First-principles data

LDA run on BaAg2TiSe4 (I222), (001) surface, 4.2 Å film finished: ionization energy = 5.8 eV
PBEsol run on theta-alumina(100) slab, 17.4 Å thin film finished: ionization energy = 6.9 eV
PBE+D3 run on ordered In0.5Al0.5N(11-20) slab (P3m1, No. 156), 5.0 Å thin film finished: ionization energy = 5.1 eV
r²SCAN run on α-quartz silica(10-10) slab, 10.0 Å thin film finished: ionization energy = 8.4 eV [experimental value: SiO2 (amorphous): ionisation energy 9.4 eV]
HSE06@PBE run on Ga2AlNP2, (010)-oriented slab, approximately 7 Å thick, indexed in the ordered unit cell, with As on the outermost P sites finished: ionization energy = 5.9 eV
PBEsol run on SrZn2Sb2(11-20) slab (P-3m1, No. 164), 9.0 Å thin film finished: ionization energy = 3.8 eV
PBE+rVV10L run on TiSnS4(110) slab (Imma, No. 74), 10.2 Å thin film finished: ionization energy = 6.3 eV
r²SCAN run on LaNbO4 (lanthanum niobate) (I41/a, No. 88), (001) facet, 11.7 Å thin film finished: ionization energy = 7.2 eV
PBE+D3 run on CdSnO3 (cadmium metastannate), (0001)-oriented slab, approximately 15 Å thick, indexed in the ordered unit cell, with Zn on the outermost Cd sites finished: ionization energy = 6.9 eV
r²SCAN+rVV10 run on 1T-HfSe2 (P-3m1), sheet, 4 layers finished: ionization energy = 5.9 eV
PBEsol run on silicon-I(001) slab, H-capped slab of thickness 20.4 Å finished: ionization energy = 4.8 eV
PBEsol run on Sr4BiSb (I4mm), (100) surface, 5.0 Å film finished: ionization energy = 2.4 eV
PBEsol run on chalcostibite-type copper antimony diselenide(010) slab, 8.1 Å thin film finished: ionization energy = 4.7 eV [experimental value: CuSbSe2 (Pnma): ionisation energy 4.88 eV (hydrazine solution-processed film)]
PBEsol run on 2H-silicon carbide(10-10) slab, H-capped slab of thickness 10.7 Å finished: ionization energy = 4.9 eV
LDA run on tetragonal zirconia(100) slab, 12.7 Å thin film finished: ionization energy = 5.9 eV
HSE06 run on SnGe3Se4 (P21/m), sheet, 1 layer (remark: doubtful) finished: ionization energy = 4.6 eV
LDA run on rhombohedral tungsten disulfide, freestanding sheet, 3L (remark: doubtful) finished: ionization energy = 5.2 eV [experimental value: WS2 (R3m): ionisation energy 5.74 eV (film, 1 layer)]
PBE run on Na5SrCaP3(100) slab (I-4m2, No. 119), 9.9 Å thin film finished: ionization energy = 2.4 eV
vdW-DF-cx run on AgCuS (Cmcm), (010) surface, 6.7 Å film finished: ionization energy = 5.2 eV
LDA run on ordered GeAs0.5P0.5 (Cm, No. 8), freestanding sheet, 2L (remark: doubtful) finished: ionization energy = 4.9 eV
LDA run on ordered Hg0.25Mg0.75S0.5Se0.5(11-20) slab (P3m1, No. 156), 8.3 Å thin film finished: ionization energy = 6.1 eV
r²SCAN+rVV10 run on Sb2SSeTe (R3m), sheet, 1 layer (remark: doubtful) finished: ionization energy = 6.0 eV
HSE06@PBE run on HfO2 (hafnium oxide), (001)-oriented slab, thickness ≈ 8 Å, W substituted for the outermost Hf finished: ionization energy = 4.3 eV
PBE+D3(BJ) run on beta-indium monoselenide, freestanding sheet, 1 ML finished: ionization energy = 6.0 eV